First-principles data

cubic Li₂RhGa (F4̄3m) / PBE / ρ_calc: 5.693 g/cc / ⟨d_NN⟩: 2.605 Å / lattice parameter a: 6.015 Å / average Rh-site bond length (8 nearest neighbors): 2.605 Å; vs lab value: a = 6.032 Å